Computed values

crystal; symmetry; experiment; method; volume [A^3/atom]
Pb2HfTiO6; I4/m; -; r2SCAN; 13.0
Cd₃GaInO₈Sn; Cm; -; LDA; 13.1
Sc2O3; R-3; Sc2O3 (Ia-3): volume 11.80 Å³/atom (diffraction); PBEsol; 12.2
AsCaTe₃; R3̄; -; r2SCAN+D4; 34.8
O₂Sn; P3₂21; O2Sn (P42/mnm): volume 11.91 Å³/atom (diffraction); MACE-MPA-0 (machine-learned potential); 19.4
Ir2RhCo9; P-62m; -; PBE; 12.0
HgMnO3; Pm-3m; -; SevenNet-0 (machine-learned potential); 11.3
rhombohedral MoS₂; -; volume 17.73 Å³/atom (diffraction); optB88-vdW; 18.4
KCrS2; R-3m; volume 19.99 Å³/atom (diffraction); r2SCAN; 20.4
PdRh; P4/mmm; -; SevenNet-0 (machine-learned potential); 14.8
TiGa3O6; R3; -; PBEsol; 10.0
O₆Sr₂TiZr; Fm3̄m; -; MACE-MPA-0 (machine-learned potential); 13.5
TiSnSe4; P2/m; -; LDA; 22.7
NbSi₄W; Cmmm; -; SevenNet-0 (machine-learned potential); 14.4
SeTe; P4/mmm; -; PET-OMat-S (machine-learned potential); 27.8
α-NiS; P6₃/mmc; volume 13.60 Å³/atom (diffraction); SevenNet-l3i5 (machine-learned potential); 13.3
CrMoO6; P4cc; -; PBEsol; 12.6
As₈Mo₂NbTa; P1; -; PET-OMAD-S (machine-learned potential); 17.1
Ti2TaCo6Al3; Pmm2; -; MACE-MPA-0 (machine-learned potential); 12.8
N₆NbTi₅; C2/m; -; PBEsol; 9.5
LiInSe2; Pna21; -; r2SCAN+rVV10; 25.9
In5P4As; Imm2; -; MACE-MPA-0+D3(BJ) (machine-learned potential); 26.4
Cd₂GeS₈SiZn₂; C2/m; -; PBE; 20.4
AlAsNi₂; Pmn2₁; -; PBE; 13.6